Calculated properties

Within r²SCAN+U ΔSCF, scaled to measurement, BaZn(CO3)F2 (P63/m) is found to have an estimated lowest 4f→5d absorption energy of Ce³⁺ of 4.84 eV. cuspidine-type Gd4Ga2O9 was studied in r²SCAN+U ΔSCF, scaled to measurement, where its estimated lowest 4f→5d absorption energy of Ce³⁺ equals 3.15 eV. BaSiF6 (R-3m) was studied in PBEsol ΔSCF, scaled to measurement, where its estimated lowest 4f→5d absorption energy of Ce³⁺ equals 5.62 eV. langasite-type La3Ga5HfO14 was studied in r²SCAN+U ΔSCF, scaled to measurement, where its estimated lowest 4f→5d absorption energy of Ce³⁺ equals 3.59 eV. BaO3 (Aea2) was studied in r²SCAN+U ΔSCF, scaled to measurement, where its estimated lowest 4f→5d absorption energy of Ce³⁺ equals 3.09 eV. CaGe(PO4)2 (C2/c) was studied in r²SCAN+U ΔSCF, scaled to measurement, where its estimated lowest 4f→5d absorption energy of Ce³⁺ equals 3.98 eV. NaGdO2 (R-3m) was studied in PBEsol ΔSCF, scaled to measurement, where its estimated lowest 4f→5d absorption energy of Ce³⁺ equals 2.80 eV. Ba2Cd2(PO4)2(SeO3) (P21/c) was studied in r²SCAN+U ΔSCF, scaled to measurement, where its estimated lowest 4f→5d absorption energy of Ce³⁺ equals 4.01 eV. BaGa2I6 (R3) was studied in r²SCAN+U ΔSCF, scaled to measurement, where its estimated lowest 4f→5d absorption energy of Ce³⁺ equals 3.00 eV. Within r²SCAN+U ΔSCF, scaled to measurement, CaYO(BO3) (Pnma) is found to have an estimated lowest 4f→5d absorption energy of Ce³⁺ of 3.02 eV. tristrontium aluminate (R-3) was studied in r²SCAN+U ΔSCF, scaled to measurement, where its estimated lowest 4f→5d absorption energy of Ce³⁺ equals 3.10 eV. Within PBEsol ΔSCF, scaled to measurement, gadolinium tantalate (P2/c) is found to have an estimated lowest 4f→5d absorption energy of Ce³⁺ of 3.15 eV.